First-principles data

Q: What does DFT-HSE06 give for Al3BN2P2 [P-4m2] (+0.8% biaxial strain in the (001) plane)?
A: The theoretical band gap is 1.23 eV.

Task: estimate the DFT-HSE06 result for AlScO₃ [P2₁/m] (+1.5% biaxial strain in the (100) plane).
Answer: theoretical band gap 6.58 eV

Q: What does WC give for PbSr₄Te₅ [I4/m]?
A: The theoretical band gap is 1.74 eV.

Q: What does vdW-DF3-opt2 give for Au10InSn [C2/m]?
A: The theoretical band gap is 0.00 eV.

Q: What does PBEsol+D3(BJ) give for B₃PAsSb [P3m1] (at 4 GPa)?
A: The theoretical band gap is 0.46 eV.

Experimentally, unstrained ZrS3 (P21/m) has a band gap of 1.91 eV.
Q: What does r²SCAN+D3(BJ) give for ZrS₃ [P2₁/m] (-1.2% biaxial strain in the (001) plane)?
A: The theoretical band gap is 1.27 eV.

Q: What does DFT-HSE06 give for ordered ZnGe₀.₅Si₀.₅N₂ [I4̄2m] (-1% uniaxial strain along [001])?
A: The theoretical band gap is 3.27 eV.

Task: estimate the TASK result for N₄S₅ [P2₁].
Answer: theoretical band gap 0.98 eV